Simulation summary

HSEsol predicts that BeZnSTe in R3m has a calculated energy gap of 1.68 eV.

GW (G0W0@PBEsol) gives B1 BaS (P = 4 GPa) a calculated energy gap of 3.21 eV. Experimentally, BaS (Fm-3m) at ambient pressure has a band gap of 3.81 eV (an indirect gap, at an unstated temperature).

LDA gives TiPt2Al in P4mm a V/N of 15.1 Å³ per atom.

r2SCAN predicts that TiRuAl in I4mm has a density of electronic states g(E) within roughly 0.2 eV on either side of the Fermi level of 0.358 states/eV per atom, an average band velocity magnitude at EF of 2.795 10⁵ m/s, a spin polarization around the Fermi energy of 39.95 %, a shear modulus (VRH average) of 92.59 GPa, a VRH Young's modulus of 235.8 GPa and a second-order elastic constant C11 of 302.5 GPa.

PBE predicts that 3C-SiC in F-43m ([110] axis strained uniaxially by +1%) has a harmonic average of the effective mass of holes over crystal directions of 0.491 m₀. In the lab, unstrained SiC (3C, F-43m) shows a hole mass of 0.45 m_e.

PET-MAD-S 1.6 (machine-learned potential) gives B4SbP3 in P-43m a V/N of 13.1 Å³ per atom.

PBEsol gives Heusler TiRu₂Al (lattice fixed to that of WRu₂Al) a ⟨dNN⟩ of 2.629 Å and an avg. NN distance at the Ti site (8 neighbors) of 2.629 Å.

Tersoff (force field) predicts that SiGe in P-6m2 (biaxial ε∥ = +2.4%, (0001) plane) has a V/N of 22.1 Å³ per atom.

PET-OMAD-S (machine-learned potential) gives A15 Mo3Ga in Pm-3n a formation energy per atom of -0.19 eV per atom. Experiment gives it a formation enthalpy of -66.4 kJ/mol (powder, high-temperature direct synthesis calorimetry).

PBEsol gives rutile-type OsO₂ (biaxial ε∥ = +1%, (001) plane) a density of electronic states g(E) within roughly 0.2 eV on either side of the Fermi level of 0.510 states/eV per atom, a Drude plasma energy ħω_p averaged over directions of 3.405 eV, an ωp (basal plane) of 3.413 eV, a Drude plasma frequency for light polarized along c of 3.389 eV, a (ρλ)_avg over directions of 14.68 10⁻¹⁶ Ω m² and a product of resistivity and electron mean free path in the ab plane of 14.70 10⁻¹⁶ Ω m².

SCAN predicts that CsCl-type LuZn has a density of electronic states g(E) within roughly 0.2 eV on either side of the Fermi level of 0.678 states/eV per atom and an average band velocity magnitude at EF of 4.987 10⁵ m/s.

PBEsol predicts that Ta in Im-3m (-0.5% biaxial strain in the (001) plane) has a ρph(300 K) in the ab plane of 12.19 micro-ohm cm, a phonon-limited resistivity along the c axis at room temperature of 12.47 micro-ohm cm, a λep of 0.934 and an average distance an electron travels between collisions at room temperature of 3.739 nm. Measurements on unstrained Ta (Im-3m) find an electron–phonon coupling constant of 0.7 (tunnelling). Measurements on unstrained Ta (bcc, Im-3m) find a resistivity of 12.5 μΩ cm (298 K) and a resistivity of 13 μΩ cm (298 K).

SevenNet-0 (machine-learned potential) gives HfWN₂ in P-6m2 a V/N of 10.6 Å³ per atom.

PBEsol predicts that CaMg2Bi2 in P-3m1 (at 1 GPa) has a second-order elastic constant C13 of 25.16 GPa, a second-order elastic constant C33 of 67.15 GPa, a second-order elastic constant C44 of 28.31 GPa, a Poisson's ratio (Hill) of 0.252, a polycrystalline longitudinal sound velocity of 3.599 km/s and a vt (polycrystal) of 2.072 km/s.

PBEsol predicts that TlBiS₂ in R-3m has a shear modulus (VRH average) of 24.75 GPa, a VRH Young's modulus of 63.28 GPa, a second-order elastic constant C11 of 87.29 GPa, a second-order elastic constant C12 of 26.34 GPa and a second-order elastic constant C13 of 35.05 GPa.

PET-OMAD-S (machine-learned potential) gives B1 ZnO (P = 6 GPa) (remark: without LO-TO splitting) a highest-frequency Γ mode without LO–TO splitting of 278 cm^-1. In the lab, ZnO (P63mc) shows a highest zone-centre phonon of 552 cm⁻¹ (the silent B1 mode, at 10 K, by inelastic neutron scattering, on a single crystal).

PBEsol gives Hf₂TiC₂N in P-3m1 a calculated density of 10.93 g cm⁻³, a ⟨dNN⟩ of 2.226 Å, a unit-cell edge length a of 3.173 Å, a c-axis lattice parameter of 7.721 Å and an avg. NN distance at the Ti site (6 neighbors) of 2.208 Å.

LDA predicts that CaNi₂Si₂ in I4/mmm has a V/N of 14.5 Å³ per atom.

SevenNet-l3i5 (machine-learned potential) predicts that ZrRuN in P4/nmm has a formation energy per atom of 0.03 eV per atom.

PET-OMAD-S (machine-learned potential) predicts that rutile SnO2 in P42/mnm has a second-order elastic constant C44 of 87.47 GPa and a Poisson's ratio (Hill) of 0.381. Experiment gives it a C44 of 103.1 GPa (single crystal, 300 K) and a Poisson's ratio of 0.29 (298 K).

PBEsol predicts that HfTiN₂ in P4/mmm (1/1 superlattice) (remark: doubtful) has an electrical resistivity at 300 K of 19.0 micro-ohm cm.

PBEsol predicts that alpha-quartz SiO₂ (P = 2 GPa) has a unit-cell edge length a of 4.858 Å, a c-axis lattice parameter of 5.374 Å, a calculated density of 2.725 g cm⁻³, a ⟨dNN⟩ of 1.619 Å, a shortest center-to-vertex distance in the Si coordination polyhedron of 1.619 Å and a longest Si bond length in the first coordination shell of 1.624 Å. In experiments on SiO2 (low quartz (α quartz), P3121) at ambient pressure, a = 4.913, c = 5.405 Å. In experiments on SiO2 (low quartz, P3121) at ambient pressure, the density is 2.655 g/cm³ (295 K, crystallographic).

PBEsol predicts that Be in P63/mmc (at 2.5 GPa) (remark: doubtful) has a ρph(300 K) in the ab plane of 2.953 micro-ohm cm. In experiments on Be (α, hcp, P63/mmc) at ambient pressure, the resistivity is 3.13 μΩ cm (in the basal plane, 298 K).

PBEsol gives dolomite (CaMgC₂O₆) (remark: without LO-TO splitting) a highest-frequency Γ mode without LO–TO splitting of 1442 cm^-1. Experimentally, it has a highest zone-centre phonon of 1441 cm⁻¹ (295 K, Raman).

PBEsol predicts that Ru₂Rh in P-3m1 has a (ρλ)_avg over directions of 4.301 10⁻¹⁶ Ω m², a product of resistivity and electron mean free path in the ab plane of 3.618 10⁻¹⁶ Ω m², a ρλ product along [001] of 6.912 10⁻¹⁶ Ω m², a Poisson's ratio (Hill) of 0.240, a polycrystalline longitudinal sound velocity of 6.881 km/s and a vt (polycrystal) of 4.025 km/s.

PBEsol predicts that AuCu3-type LaPd₃ has an average band velocity magnitude at EF of 7.282 10⁵ m/s, a Drude plasma energy ħω_p averaged over directions of 4.583 eV and a (ρλ)_avg over directions of 18.62 10⁻¹⁶ Ω m².

PBEsol gives AlB2-type HfB₂ (-2.4% uniaxial deformation along [0001], cell otherwise fixed) a ρλ product along [001] of 25.40 10⁻¹⁶ Ω m², a strain energy per atom of 8.471 meV atom⁻¹ and a σ (uniaxial, tension positive) of -11.85 GPa.

PBE gives InAlN₂ in P3m1 (remark: doubtful: it includes the strain energy of another functional's geometry) a formation energy per atom of -0.51 eV per atom.

optB88-vdW gives Ag₃Pt in Pm-3m a density of electronic states g(E) within roughly 0.4 eV on either side of the Fermi level of 0.303 states/eV per atom and a mixing energy relative to Pt and Ag in the Fm-3m structure of 14.46 meV atom⁻¹.

PBEsol predicts that TaWMoIr in F-43m has a V/N of 15.6 Å³ per atom.

PET-OMAD-S (machine-learned potential) gives hexagonal La2O2S in P-3m1 a V/N of 19.6 Å³ per atom. Measurements on it find a volume of 19.70 Å³/atom (diffraction).

PBEsol gives Heusler ScAu₂Al a density of electronic states g(E) within roughly 0.2 eV on either side of the Fermi level of 0.446 states/eV per atom, an average band velocity magnitude at EF of 7.033 10⁵ m/s, a shear modulus (VRH average) of 25.73 GPa, a VRH Young's modulus of 72.47 GPa, a second-order elastic constant C11 of 151.5 GPa and a second-order elastic constant C12 of 122.0 GPa.